DFT results

Task: estimate the r²SCAN result for tetragonal Zr3Al2 in #136 (remark: the magnetic order is undecided).
Answer: largest local moment 0.09 μ_B, μ0M 0.03 T, absolute DOS spin polarization at EF 6 % and magnetic energy difference ΔE = E_other − EFM (lowest-energy other order) 1 meV per magnetic atom

Task: estimate the r²SCAN with independent particles and HSE06's gap, at long wavelengths result for monoclinic Ge2ICl3 in #6 (gap: HSE06, wavelength: 589, thickness: 500).
Answer: static refractive index in the independent-particle approximation 2.08 and independent-particle birefringence Δn in the long-wavelength limit 0.552

Task: estimate the PBEsol result for cubic TiRh7 in #225.
Answer: enthalpy of formation -0.3 eV/atom

Task: estimate the r²SCAN+rVV10 result for orthorhombic In2SeS in #51.
Answer: electron band mass 0.29 m₀

Task: estimate the r²SCAN result for monoclinic NaLaNb4O12 in #6.
Answer: enthalpy of formation -3.0 eV/atom

Q: What does PBEsol, from the optical spectrum give for MgCuSn in P4/nmm (wavelength: 633, thickness: 10)?
A: The plasma frequency of the Drude term is 6.13 eV.

Q: What does r²SCAN give for LiBH4 in P212121?
A: The V/N is 8 A^3/atom.

Task: estimate the r²SCAN result for orthorhombic MgB4 in #62 (remark: without LO-TO splitting).
Answer: highest Γ-point phonon frequency 1130 cm-1

Task: estimate the HSE06 result for tetragonal AuI2Br in #92.
Answer: calculated band gap 1.0 eV

Q: What does r²SCAN give for rock-salt CsH in Fm-3m?
A: The V/N is 32 A^3/atom.
Experiment gives it a volume of 32.40 Å³/atom (diffraction).

Task: estimate the r²SCAN result for M'-YTaO4 in #13 (temperature: 300).
Answer: κL,c(300 K) from DFT (r2SCAN) + phonon BTE 7.61 W/m·K

Q: What does r²SCAN give for rhombohedral Zr6ZnN in #148 (remark: the magnetic order is undecided)?
A: The total magnetic moment per atom is 0.2 μ_B/atom.

Q: What does Boltzmann equation in r²SCAN give for monoclinic GaRhO3 in #12 (temperature: 300)?
A: The average κL (r2SCAN, 300 K) is 43.8 W/m·K, the r2SCAN BTE phonon thermal conductivity κph in the direction of poorest heat conduction at 300 K is 23.80 W/m·K, the ratio of maximum to minimum directional lattice thermal conductivity at 300 K from the Boltzmann transport equation with the r2SCAN functional is 3.03, the mean fractional phonon linewidth at T = 300 K from r²SCAN Boltzmann transport calculations is 0.5 % and the wave-like tunneling fraction of the lattice thermal conductivity at 300 K from the Boltzmann transport equation with r2SCAN is 0.0 %.

Task: estimate the r²SCAN+rVV10 result for monoclinic Rb4K6Tl5Cl15 in #12.
Answer: ρ 4.30 g/cm3, E_hull (compound itself excluded from the hull) 17 meV per atom and cohesive energy 3.26 eV/atom

Q: What does vdW-DF3-opt2 give for orthorhombic Ga3As2SCl in #31?
A: The ρ is 4.21 g/cm3.

Q: What does r²SCAN give for orthorhombic Cs2LiGaAs2 in #25?
A: The total magnetic moment per atom is 0.0 μ_B/atom.

Task: estimate the r²SCAN result for MgPtGa2 in F-43m.
Answer: total magnetic moment per atom 0.0 μ_B/atom

Task: estimate the a learned potential, at 300 K with vibrations, on a structure that the potential relaxed and DFT didn't result for merwinite (Ca3MgSi2O8).
Answer: finite-temperature volume V at 300 K (MLIP, vibrations included) 11.78 A^3/atom
In experiments on it, the volume is 11.68 Å³/atom (diffraction).

Q: What does r²SCAN give for trigonal SrLaCd2Ge2 in #164?
A: The total magnetic moment per atom is 0.0 μ_B/atom.

Q: What does an optimally tuned hybrid (PBE-based) give for monoclinic KSb3O5 in #14?
A: The tuned short-range Hartree–Fock exchange fraction is 20.8 % and the ⟨r²⟩ − ⟨r⟩² of the Wannier function used for tuning is 1.45 Å².

Task: estimate the r²SCAN result for monoclinic Ag4(PO4)I in #11.
Answer: maximum eigenvalue of the hole effective-mass tensor 9.57 m₀, energy separation between the highest and second-highest valence bands at the VBM k-point 0.09 eV, closest approach in energy of the next band to the lowest conduction band in the vicinity of the CBM 1.48 eV, minimum VB1–VB2 splitting over states near the VBM 0.04 eV, absolute CBM offset between spin channels 0.00 eV and abs(Ev↑ − Ev↓) 0.00 eV

Task: estimate the r²SCAN result for cubic La3Au3Sb4 in #220.
Answer: calculated band gap 0.8 eV
Experimentally, it has a band gap of 0.15 eV (polycrystal, optical reflectivity).

Q: What does r²SCAN give for rhombohedral La3GaN in #167?
A: The room-temperature resistivity is 63 micro-ohm cm.

Q: What does r²SCAN give for rhombohedral TcF3 in #167?
A: The enthalpy of formation is -2.1 eV/atom.